tetragonal Ag3SbTe4 in I-42m, #121 by MACE-MPA-0 (machine-learned potential) -> formation energy from the elements -0.07 eV atom⁻¹
trigonal FePtRe in P3m1, #156 by r2SCAN (remark: not the ground state) -> total magnetic moment per atom 1.01 μB/atom
SnSi5C4Ge2 in P3m1 by HSEsol -> atomic volume 14.1 Å3/atom
gamma-Ge3N4 in Fd-3m, +2% uniaxial strain along [001] by HSE06 -> lowest zone-centre optic mode frequency (negative when imaginary) 149.6 cm^-1
monoclinic As2BaBi in C2/m, #12 by r2SCAN (remark: doubtful: the gap is so narrow that the bands may be inverted) -> average electron effective mass 0.30 mₑ
Sr4Li3AgAs4 in Imm2 by PBEsol -> atomic volume 23.3 Å3/atom
CuAl2-type AgIn2, (001) in-plane biaxial strain of -2% by PBEsol (remark: doubtful: the k-mesh, or the interpolation on it, may be too coarse) -> ΔE vs. the undeformed cell 6.327 meV atom⁻¹
face-centered cubic elemental lead by HSE06 -> theoretical VBM–CBM gap 0.00 eV; vs observed: band gap = 0 eV (a metal, no gap)
tetragonal HfN2OZr in I4mm, #107, +1.5% strain along the [110] axis, no transverse cell relaxation by r2SCAN -> ΔE vs. the undeformed cell 3.516 meV atom⁻¹, stress along the uniaxial loading direction (positive for tension) 4.496 GPa
cubic V3W5 in Im-3m, #229 by r2SCAN+SOC -> density of states within about 0.2 eV of the Fermi energy 0.539 states/eV per atom
La3Y in Pm-3m by PET-OMAD-S (machine-learned potential) -> formation energy from the elements 0.06 eV atom⁻¹
Si4C3Ge in P-43m, +1.5% biaxial strain in the (001) plane by PBEsol+D3(BJ) -> ΔE vs. the undeformed cell 4.616 meV atom⁻¹, average of the two in-plane principal stresses (tension taken as positive) 4.266 GPa
LaZr2NbO8 in I-4 by r2SCAN -> average electron effective mass 2.52 mₑ
cubic AgBr6Fr2Lu in Fm-3m, #225, under uniaxial strain of -0.75% in the [110] direction by r2SCAN -> crystallographic density Dx 5.698 g cm⁻³, mean nearest-neighbour (NN) spacing 2.991 angstrom, minimum first-shell distance around Ag 2.858 angstrom, distance from silver to the furthest atom in its first coordination sphere 2.879 angstrom, mean transverse normal strain 0.239 %
cubic niobium-three-tin, under uniaxial strain of -1% in the [111] direction by PBEsol -> atomic volume 18.2 Å3/atom; vs observed: unstrained Nb3Sn (Pm-3n): volume = 18.64 Å³/atom (diffraction)
orthorhombic Al3Au2HfNiTi2 in Amm2, #38 by HSE06 -> formation energy from the elements -0.57 eV atom⁻¹
double perovskite GeLa2MgO6 by LDA+U (remark: without LO-TO splitting) -> top zone-centre optical mode 732 cm^-1
hexagonal AgSn2 in P63/mmc, #194, lattice parameters set to AgIn2 values by LDA -> density of states within about 0.2 eV of the Fermi energy 0.415 states/eV per atom
tetragonal CdMg2S5Zn2 in I-4m2, #119 by r2SCAN -> crystallographic density Dx 3.429 g cm⁻³, mean nearest-neighbour (NN) spacing 2.398 angstrom, lattice parameter a 3.943 angstrom, c-axis lattice parameter 28.17 angstrom, average S-site bond length (4 nearest neighbors) 2.424 angstrom
rhombohedral S3Se3Sn2V in R3, #146, (0001) in-plane biaxial strain of +1.2% by MS-PBEl -> density of states within about 0.2 eV of the Fermi energy 0.280 states/eV per atom
tetragonal Ru3Sc2Ta in P4/mmm, #123 by r2SCAN (remark: without LO-TO splitting) -> top zone-centre optical mode 320 cm^-1
NbMo3CN3 in P3m1 by rev-vdW-DF2 -> theoretical VBM–CBM gap 0.00 eV
rhombohedral CaMgO2 in R3m, #160, under an applied pressure of 4 GPa by r2SCAN -> static εr 6.4
tetragonal Ba3S6Ti2 in I4/mmm, #139, (001)-plane biaxial strain: +1%, cell clamped out of plane by HSE06 -> total magnetic moment per atom 0.18 μB/atom
tetragonal AgPd2W in P4/mmm, #123 by EAM (force field) -> incompressibility 127 GPa
InTe in Fm-3m, -1.2% biaxial strain in the (111) plane by rSCAN -> atomic volume 30.0 Å3/atom; vs observed: unstrained InTe (Fm-3m): volume = 29.22 Å³/atom (diffraction)
YCu4Ga in Cmmm by TM -> density of states within about 0.2 eV of the Fermi energy 0.483 states/eV per atom
V6ZnAu in Pm-3 by HSE06 -> theoretical VBM–CBM gap 0.00 eV
tetragonal MgO2Zn in I41/amd, #141 by r2SCAN (remark: without LO-TO splitting) -> top zone-centre optical mode 511 cm^-1
cubic AlPd3 in Pm-3m, #221 by HSE06 -> density of states within about 0.2 eV of the Fermi energy 0.563 states/eV per atom, average vF 4.578 10⁵ m/s
tetragonal LaZn4 in I4/mmm, #139 by PBEsol -> formation energy from the elements -0.27 eV atom⁻¹; vs observed: LaZn4 (Cmcm): formation enthalpy = -162 kJ/mol (give or take 0.031, at 298 K, by solution calorimetry in tin)
Y6Al2N in Fm-3m by HSE06 -> density of states within about 0.2 eV of the Fermi energy 0.706 states/eV per atom